DFT results

## tetragonal RhNiCd2 intermetallic (P4/mmm, tetragonal)
r2SCAN results
average volume per atom: 16 Å³/atom

## tetragonal Co2Ni3Ag intermetallic (P4/mmm, tetragonal), +1.5% biaxial strain in the (001) plane
r2SCAN results
average volume per atom: 12 Å³/atom

## gamma-GaSe (R3m)
r²SCAN+D3(BJ) results
average volume per atom: 25 Å³/atom
experimental value: GaSe (P63/mmc): volume 24.13 Å³/atom (diffraction)

## monoclinic As2Bi3La6Sb (C2/m, monoclinic), at 3 GPa
HSE06 results
average volume per atom: 32 Å³/atom